Calculations on ZrGeSi2O8 [P3, no. 143] with r2SCAN meta-GGA yield an energy of formation of -2.79 eV/atom.
With HSE06 hybrid DFT, we obtain for AuPtO2 [P2/m, no. 10] a density of states within about 0.2 eV of the Fermi level of 0.083 states/eV per atom.
Calculations on In2ZnPt2 [P-3m1, no. 164] (at 8 GPa) with rVV10 yield a density of states within about 0.2 eV of the Fermi level of 0.295 states/eV per atom.
Calculations on HgZn5SSe5 [R3, no. 146] with PET-MAD-S 1.6 (machine-learned potential) yield a lowest optical phonon at the zone centre (negative if imaginary) of 38.52 cm⁻¹.
Calculations on Ru4Ti3Mg [R-3m, no. 166] with vdW-DF-C09 yield a density of states within about 0.2 eV of the Fermi level of 0.667 states/eV per atom.
Calculations on Al2Cr3MoC2 [P3m1, no. 156] with HSEsol yield a volume of 11.1 Å³/atom.
Calculations on Mo2Lu2C3 [C2/m, no. 12] (-1.5% biaxial strain in the (001) plane) with DFT (PBEsol) yield a reflectance at 589 nm of 47.24 %, a refractive index at 589 nm of 3.389, an extinction coefficient at 589 nm of 2.536, a refractive index at 193 nm of 2.000 and an extinction coefficient at 193 nm of 2.147.
With SCAN+rVV10, we obtain for A15 IrMo3 a calculated band gap of 0.00 eV. In the lab, it shows a band gap of 0 eV (a metal, no gap).
Calculations on L12 Rh3V (+2.4% biaxial strain in the (111) plane) with DFT (PBEsol) yield a volume of 13.7 Å³/atom. Experiment gives unstrained Rh3V (Pm-3m) a volume of 13.66 Å³/atom (diffraction).
Calculations on In2Ni3As [R-3m] with vdW-DF2 yield an energy of formation of 0.07 eV/atom.
With SG4, we obtain for H8TiP2F6 [P-3m1, no. 164] (remark: doubtful) a hole mass (harmonic mean over directions) of 8.496 m_e.
Calculations on PtTiGe2 [Pmc21, no. 26] (-1.5% uniaxial strain along [010]) with PET-OMat-S (machine-learned potential) (remark: doubtful: it relaxed to a cell whose proportions differ from the given one's by over 8%) yield a volume of 17.1 Å³/atom.
With HSE06 hybrid DFT, we obtain for Ti2RuSi2 [P4/mbm] a density of states within about 0.2 eV of the Fermi level of 0.317 states/eV per atom.
Calculations on GdSbO4 [P2/c, no. 13] with r2SCAN meta-GGA yield a net moment of 1.17 μB/atom.
Calculations on ZrBi2Li2O4Se2 [I4/mmm, no. 139] with rev-vdW-DF2 yield a calculated band gap of 1.57 eV.
With r2SCAN meta-GGA, we obtain for In3AlP3As [Pm] a density of 4.488 g/cm³, a mean distance to the nearest neighbour of 2.475 Å, a lattice constant a of 7.151 Å, a lattice constant b of 4.127 Å, a lattice constant c of 7.169 Å and a β of the conventional cell of 109.4 °.